Q: What does MACE-MPA-0 (machine-learned potential) give for trigonal Ir3 Si2 (space group P-3m1) ((0001) plane strained biaxially by +1%)?
A: The volume is 14.5 Å³/atom.

Task: estimate the PET-OMat-S (machine-learned potential) result for tetragonal Mo3 P2 (space group P4/mbm).
Answer: volume 14.1 Å³/atom

Q: What does r2SCAN meta-GGA give for Ti3Re8Al (space group P3m1) (+1.5% biaxial strain in the (0001) plane)?
A: The volume is 16.3 Å³/atom.

Q: What does DFT (PBEsol) give for tetragonal Ba1 Mg2 Si2 Sr1 (space group P4mm) (uniaxial [100] strain of -2.4%)?
A: The volume is 26.0 Å³/atom.

Task: estimate the PET-OMAD-S (machine-learned potential) result for orthorhombic Al1 As1 In1 P1 (space group Pmm2).
Answer: volume 24.0 Å³/atom

Task: estimate the HSE06 hybrid DFT result for cubic Ge1 Ta1 (space group Fm-3m).
Answer: volume 17.7 Å³/atom

Q: What does PET-OMat-S (machine-learned potential) give for ZrNi2P2 (space group I4/mmm)?
A: The volume is 13.1 Å³/atom.

Task: estimate the DFT-LDA result for NiAs-type titanium monotelluride (at a pressure of 4.5 GPa).
Answer: volume 19.4 Å³/atom
Experimentally, TiTe (P63/mmc) at ambient pressure has a volume of 20.34 Å³/atom (diffraction).

Q: What does r2SCAN meta-GGA give for EuAg2Ga2 (space group I4/mmm)?
A: The volume is 20.9 Å³/atom.

Task: estimate the r²SCAN+rVV10 result for TiZrVTe6 (space group Cm) (+0.8% biaxial strain in the (001) plane).
Answer: volume 28.5 Å³/atom

Q: What does N12 give for tetragonal Ag1 Al2 S4 (space group P-42m) ((001) plane strained biaxially by +1%)?
A: The volume is 21.6 Å³/atom.

Q: What does DFT (PBEsol) give for Ru2CoNi2Al3 (space group R3m) (+1% uniaxial strain along [1-100])?
A: The volume is 12.2 Å³/atom.